According to r2SCAN, YTiO₃ (#221) has a DOS within ~0.2 eV of EF of 0.381 states/eV per atom.
At the PBE level, rhombohedral perovskite GaLaO₃ (-1.2% biaxial strain in the (0001) plane) shows a V/N of 12.0 A^3/atom. As measured, unstrained GaLaO3 (R-3c) has a volume of 11.91 Å³/atom (diffraction).
At the PBEsol level, HgZn₃S₂Se₂ (#8) (+0.75% uniaxial strain along [100]) shows a V/N of 22.2 A^3/atom.
According to PBEsol, Mn₂PAs (#31) (remark: doubtful: the average over energy may be far from the value at the Fermi level itself, and can even change the other way) has a DOS within ~0.2 eV of EF of 0.537 states/eV per atom.
At the SCAN level, Sr₂ZrRuO₆ (#87) (+3.6% uniaxial strain along [100]) shows a DOS within ~0.2 eV of EF of 0.223 states/eV per atom, a spin polarisation in the vicinity of the Fermi level of -100 % and a maximum site-projected spin moment of 1.447 μB.
At the PBE level, TiMoN₂ (#166) shows a cell length a of 3.008 angstrom, a unit-cell parameter c of 15.09 angstrom, a density of 7.240 g/cc, an average nearest-neighbour interatomic distance of 2.123 angstrom, a smallest first-neighbour distance of titanium of 2.101 angstrom and a maximum first-shell Ti–neighbour separation r_max of 2.101 angstrom.
According to LDA, a sheet of Ge2SSe has a CBM depth below vacuum of 3.54 eV.
At the PBEsol level, In2O3 (C2/m) shows a theoretical band-gap energy of 0.66 eV. When In2O3 (cubic bixbyite, Ia-3) is measured, the band gap is 2.7 eV (single crystal, photoemission).
At the LAK level, Sr₂RuSnO₆ (#87) shows a maximum site-projected spin moment of 1.503 μB.
According to SevenNet-0 (machine-learned potential), Co₂AgCu (#160) (-1% biaxial strain in the (0001) plane) has a strain-induced change in total energy of 3.077 meV atom⁻¹ and a mean biaxial stress (tension positive) of -3.946 GPa.
According to PBE, Ta₂O₅ (#59) (+1.5% biaxial strain in the (100) plane) has a cell length a of 3.826 angstrom, a b lattice parameter of 13.32 angstrom, a unit-cell parameter c of 3.964 angstrom, a density of 7.263 g/cc, an average nearest-neighbour interatomic distance of 1.909 angstrom and a smallest first-neighbour distance of oxygen of 1.859 angstrom. As measured, unstrained Ta2O5 (phase not stated) has a density of 8.2 g/cm³ (printed as specific gravity).
At the PBEsol level, Ag₃Cu₃Sn₂ (#25) (-3% biaxial strain in the (001) plane, other dimensions held) shows an average nearest-neighbour interatomic distance of 2.686 angstrom, a smallest first-neighbour distance of silver of 2.679 angstrom and a maximum first-shell Ag–neighbour separation r_max of 2.985 angstrom.
At the HSE06 level, cubic perovskite SrRuO₃ (at 5 GPa) shows a theoretical band-gap energy of 0.00 eV. Measurements on SrRuO3 (phase not stated) at ambient pressure find a band gap of 0 eV (metallic, no gap).
At the GFN1-xTB (tight binding) level, ZrTi₃O₈ (#12) (+1% biaxial strain in the (001) plane) shows a strain-induced change in total energy of 1.438 meV atom⁻¹ and a mean biaxial stress (tension positive) of 2.398 GPa.
According to PBEsol, La2CrMnS6 (Fm-3m) has a DOS within ~0.2 eV of EF of 0.329 states/eV per atom, a spin polarisation in the vicinity of the Fermi level of 51.56 % and a maximum site-projected spin moment of 3.175 μB.
According to SevenNet-l3i5 (machine-learned potential), In₄AlPSb₄ (#99) (at 8 GPa) has a V/N of 22.5 A^3/atom.
According to PBE, Mg2GeZn2O5 (R3m) (on the lattice of Mg2CdZn2O5) has an average nearest-neighbour interatomic distance of 2.020 angstrom and an average distance from the Ge site to its 4 nearest neighbors of 2.224 angstrom.
At the r2SCAN level, Hf2ZrRuN4 (Pmmm) (-0.8% biaxial strain in the (001) plane) shows a maximum first-shell Zr–neighbour separation r_max of 2.250 angstrom and a strain perpendicular to the (001) plane of 0.632 %.
At the r2SCANh level, NaLaTi₂O₆ (#123) shows a theoretical band-gap energy of 3.19 eV.
At the MACE-MPA-0 (machine-learned potential) level, GeSi7 (P3m1) shows a V/N of 20.9 A^3/atom.
At the r2SCAN level, BaSrHf₂O₆ (#225) (remark: doubtful: it includes the strain energy of another functional's geometry) shows an E_f of -3.73 eV per atom.
According to PBEsol, In2GaP2As (P-3m1) has a DOS within ~0.2 eV of EF of 0.455 states/eV per atom.
At the PBEsol level, Al₅P₂As₃ (#8) shows an E_f of -0.49 eV per atom.
At the PBEsol level, CsCl-type LiAu (Pm-3m) (remark: doubtful) shows a V/N of 14.3 A^3/atom.